Q: What does DFT-PBEsol give for ordered Mg$_{0.5}$Zn$_{0.5}$O [P4/mmm, #123]?
A: The V/N is 10 Å3/atom.

Task: estimate the DFT (LDA) result for ordered Mg$_{3}$Ga$_{0.5}$Al$_{0.5}$ [Amm2, #38].
Answer: heat of formation 0.0 eV atom⁻¹

Q: What does r²SCAN+rVV10 give for Sc4NS3 [Cmmm]?
A: The V/N is 16 Å3/atom.

Q: What does DFT-PBEsol give for SbAlO$_{3}$ [R3m, #160]?
A: The highest Γ-point phonon frequency of the simulation cell is 753.2 1/cm.

Q: What does DFT-r2SCAN give for CdTlGaSe$_{2}$Te$_{2}$ [C2, #5] (fixed CdInGaSe$_{2}$Te$_{2}$ cell) (remark: doubtful)?
A: The ε(0) is 14.

Q: What does PET-OMAD-S (machine-learned potential) give for ordered Al$_{0.5}$Ga$_{1.5}$S$_{3}$ [P1, #1]?
A: The lowest optical-branch frequency at the BZ center (negative for an imaginary mode) is 71.03 1/cm.

Measurements on unstrained KYS2 (R-3m) find a volume of 25.54 Å³/atom (293 K, diffraction).
Q: What does WC give for KYS$_{2}$ [R$\bar{3}$m, #166] ((11$\bar{2}$0) in-plane biaxial strain of +1%)?
A: The V/N is 26 Å3/atom.

As measured, SrCO3 (Pnma) has a highest zone-centre phonon of 1546 cm⁻¹ (298 K, Raman spectroscopy).
Task: estimate the SevenNet-0 (machine-learned potential) result for SrCO$_{3}$ [R3m, #160] (remark: without LO-TO splitting).
Answer: maximum zone-center phonon frequency (no LO-TO splitting) 1379 1/cm

Q: What does BLYP give for ScAl$_{5}$N$_{6}$ [P$\bar{4}$m2, #115] (remark: doubtful: it includes the strain energy of another functional's geometry)?
A: The heat of formation is -1.5 eV atom⁻¹.

Task: estimate the DFT-r2SCAN result for Co$_{2}$AgSi$_{2}$ [P4/mbm, #127] (fixed Co$_{2}$CuSi$_{2}$ cell).
Answer: mean density of states in a window of roughly ±0.2 eV centred on E$_{F}$ 0.271 states/eV per atom

Task: estimate the LDA (VWN) result for Co$_{2}$AlSi [P4/mmm, #123].
Answer: total magnetic moment per atom 0.2 μ_B/atom

Task: estimate the optB88-vdW result for RuSn2 [I4/mcm] (+1.6% biaxial strain in the (100) plane, other dimensions held).
Answer: calculated band gap E$_{g}$ 0.0 eV

Q: What does DFT (LDA) give for Na$_{2}$SnMg$_{2}$Te$_{4}$ [C2/m, #12]?
A: The electron effective mass m* is 0.68 mₑ.

Task: estimate the DFT-r2SCAN result for ordered SrRu$_{2}$GeAs$_{0.5}$P$_{0.5}$ [Amm2, #38] ((100) in-plane biaxial strain of -1%) (remark: without LO-TO splitting).
Answer: maximum zone-center phonon frequency (no LO-TO splitting) 384 1/cm

Task: estimate the r²SCAN-L result for CsRbAl2S4 [C2].
Answer: electron effective mass m* 0.36 mₑ

Task: estimate the PET-OMAD-S (machine-learned potential) result for TiVC2 [P4/mmm].
Answer: bulk modulus 254 GPa